First-principles data

[optB88-vdW] AlSiTe (R-3m, no. 166): cell volume per atom = 27.6 Å^3/atom
[DFT-r2SCAN] Mg2ZnCdTe4 (Pm, no. 6), -2.4% (001) biaxial strain: cell volume per atom = 32.0 Å^3/atom
[DFT-PBEsol] delafossite AgInO2 (R-3m, no. 166), +1% uniaxial deformation along [11-20]: cell volume per atom = 14.6 Å^3/atom; vs measured: unstrained AgInO2 (R-3m): volume 14.63 Å³/atom (diffraction)
[N12-SX] MgPbSe2 (P-3m1, no. 164): cell volume per atom = 24.9 Å^3/atom
[SCAN+rVV10] Cs2Ga2BiAsO (Cm): cell volume per atom = 28.9 Å^3/atom
[r2SCAN+D4] Rb4HClBr2 (P2/m, no. 10), -1% uniaxial deformation along [001]: cell volume per atom = 36.5 Å^3/atom
[DFT-PBEsol] BaSrCl4 (P4/nmm), 2 + 2 superlattice: cell volume per atom = 29.5 Å^3/atom
[PET-OMAD-S (machine-learned potential)] SrAl2P2 (P63/mmc): cell volume per atom = 22.3 Å^3/atom